DFT results

Q: What does DFT (r2SCAN) give for CoNpC₂ [Amm2]?
A: The mean atomic volume is 12.4 Å³/atom.

Task: estimate the evGW0 result for cubic Mg₂Si.
Answer: calculated band-gap energy 0.81 eV
Experimentally, it has a band gap of 0.77 eV (antifluorite, 0 K, indirect).

Task: estimate the r2SCAN+rVV10 result for Fe₄Br₂Cl₁₃ [P1̄].
Answer: density 2.97 g/cm³, E_hull (compound itself excluded from the hull) 66 meV atom⁻¹ and cohesive energy 3.01 eV/atom

Task: estimate the r2SCAN with independent particles and HSE06's gap, at 257 nm result for LaPO4 [I41/amd] (gap: HSE06, wavelength: 257, thickness: 500).
Answer: sub-direct-gap refractive index n(257 nm) 1.81 and birefringence Δn at 257 nm for a photon energy below the direct gap 0.090

Task: estimate the r2SCAN+rVV10 result for SbB₃O₆ [C2].
Answer: modulus of rigidity 44 GPa and Young's modulus 108 GPa

Task: estimate the hybrid DFT (HSE06) result for VFeO₃ [R3̄].
Answer: largest atom-resolved magnetic moment 3.93 μ_B, saturation magnetisation μ_0M_s 0.70 T and E(lowest non-FM order) − E(FM) -152 meV per magnetic atom
Experiment gives VFeO3 (phase not stated) a saturation moment per atom of 0.03 μB (4.2 K, at 11 kG, weak net moment, vibrating coil magnetometer).

Task: estimate the r2SCAN+U result for Sr2Mn2AsF5 [I4mm].
Answer: mean atomic volume 17.2 Å³/atom

Q: What does DFT (PBE) give for SnRhNb₆ [Pm3̄]?
A: The mean atomic volume is 18.0 Å³/atom.

Task: estimate the DFT (r2SCAN) result for AuMgLi [Pnma].
Answer: density 7.40 g/cm³, E_hull (compound itself excluded from the hull) 42 meV atom⁻¹, cohesive energy 2.70 eV/atom and DOS(EF) 0.31 per eV per atom

Q: What does DFT (PBE) give for Al₃CoLi₆ [P4/mmm]?
A: The largest atom-resolved magnetic moment is 0.51 μ_B, the saturation magnetisation μ_0M_s is 0.00 T, the magnitude of the spin polarisation of the Fermi-level density of states is 0.0 % and the E(lowest non-FM order) − E(FM) is 0.0 meV per magnetic atom.

Q: What does r2SCAN+rVV10 give for Fe₂K₃Te₄F [Imm2]?
A: The density is 4.22 g/cm³, the E_hull (compound itself excluded from the hull) is 83 meV atom⁻¹ and the cohesive energy is 3.34 eV/atom.

Q: What does DFT (r2SCAN) give for cotunnite TaON?
A: The mean atomic volume is 9.2 Å³/atom.
Experimentally, TaON (P21/c) has a volume of 10.76 Å³/atom (diffraction).

Q: What does r2SCAN+rVV10 give for CNCl [Pmmn]?
A: The mean atomic volume is 19.1 Å³/atom.
As measured, it has a volume of 21.63 Å³/atom (diffraction).

Q: What does r2SCAN+U give for MnO3 [Pm-3m] (no spin)?
A: The mean atomic volume is 11.1 Å³/atom.

Task: estimate the DFT (PBE) result for Fe₃HfB₂ [P6/mmm].
Answer: modulus of rigidity 96 GPa and Young's modulus 254 GPa

Task: estimate the HSEsol result for SrBaI₄ [P2₁/m].
Answer: calculated minimum direct energy gap 4.56 eV, bandgap calculated with spin–orbit coupling (SOC) 4.29 eV, density 4.54 g/cm³ and E_hull (compound itself excluded from the hull) 11 meV atom⁻¹

Q: What does hybrid DFT (HSE06) give for ZrPCl [Pmmn]?
A: The calculated minimum direct energy gap is 1.13 eV.

Q: What does hybrid DFT (HSE06) give for half-Heusler SnNiHf?
A: The calculated band-gap energy is 0.46 eV.
Experiment gives it a band gap of 0.49 eV (roughly, above 200 K, from the activation of conduction, on a single crystal).

Task: estimate the DFT (r2SCAN) result for VFe₂NiO₆ [C2].
Answer: largest atom-resolved magnetic moment 3.75 μ_B, saturation magnetisation μ_0M_s 0.00 T and E(lowest non-FM order) − E(FM) -160 meV per magnetic atom

Q: What does DFT (PBE) give for pseudobrookite TiGa₂O₅?
A: The mean atomic volume is 11.5 Å³/atom.

Task: estimate the DFT (PBE) result for YCuSi [P63/mmc].
Answer: formation energy per atom -0.69 eV/atom

Q: What does BEEF-vdW give for GaSc [P4/mmm]?
A: The calculated band-gap energy is 0.00 eV.

Task: estimate the DFT (r2SCAN) result for AlHgSc₂ [Fm3̄m].
Answer: calculated band-gap energy 0.00 eV

Task: estimate the DFT (PBE) result for Be₂PN₃ [Cc].
Answer: density 3.18 g/cm³, E_hull (compound itself excluded from the hull) 2 meV atom⁻¹ and cohesive energy 5.44 eV/atom

Task: estimate the DFT (r2SCAN) result for AlKF₄ [P2/c].
Answer: density 2.73 g/cm³ and cohesive energy 4.92 eV/atom

Q: What does DFT (PBE) give for Ti₂AsO [P6₃/mmc]?
A: The modulus of rigidity is 79.1 GPa and the Young's modulus is 204 GPa.

Q: What does r2SCAN+U give for NiNaF₃ [R3c]?
A: The density is 3.97 g/cm³.

Q: What does r2SCAN+rVV10 give for CaAs [P-62m]?
A: The net magnetic moment μ is 0.00 μB per atom.

Task: estimate the hybrid DFT (HSE06) result for Ba2CdWO6 [I4/m].
Answer: formation energy per atom -2.42 eV/atom

Task: estimate the DFT (r2SCAN) result for Ga₂Cd₄Pt₃ [I4/mmm].
Answer: net magnetic moment μ 0.00 μB per atom

Task: estimate the DFT (PBE) result for GaEu [Cmcm].
Answer: net magnetic moment μ 3.58 μB per atom

Q: What does r2SCAN+U give for TiCrCs₂Cl₆ [C2/m]?
A: The mean atomic volume is 28.9 Å³/atom.